Task: estimate the M05 result for 1T-HfS2 (space group P-3m1) (+3.6% uniaxial strain along [1-100], other dimensions held).
Answer: calculated smallest direct gap 3.583 eV

Task: estimate the HSE06 result for As2 Ga3 In2 P3 (space group R3m, no. 160) (+1.5% biaxial strain in the (11-20) plane).
Answer: calculated smallest direct gap 0.688 eV, energy relative to the unstrained cell 5.066 meV/atom and mean in-plane stress, positive in tension 2.262 GPa

Q: What does HSE06 give for As1 Ba2 Br2 Sb1 Sr2 (space group P2/m, no. 10)?
A: The calculated smallest direct gap is 1.582 eV.

Task: estimate the HSE06 result for K5H4Cl (space group Immm) (on the lattice of Rb5H4Cl).
Answer: calculated smallest direct gap 4.486 eV

Q: What does r2SCAN give for rutile-type ZrO2?
A: The calculated smallest direct gap is 4.102 eV.
As measured, ZrO2 (monoclinic, P21/c) has a smallest direct gap of 5.3 eV (electron energy loss spectroscopy).

Q: What does WC give for K1 S3 Sn1 (space group P-1, no. 2) (-3% biaxial strain in the (001) plane)?
A: The calculated smallest direct gap is 1.282 eV.

Task: estimate the M06-HF result for Cd1 Ga2 O6 Si1 (space group P-3m1, no. 164).
Answer: calculated smallest direct gap 9.768 eV

Q: What does B3LYP give for C4 Ge1 Hf2 Ti1 (space group P3m1, no. 156)?
A: The calculated smallest direct gap is 2.451 eV.